Na3Ir(NO2)6 (R-3m): theory against experiment

Volume. Calculations give 12.17 Å³/atom with r2SCAN. In the lab it is 12.34 Å³/atom (diffraction).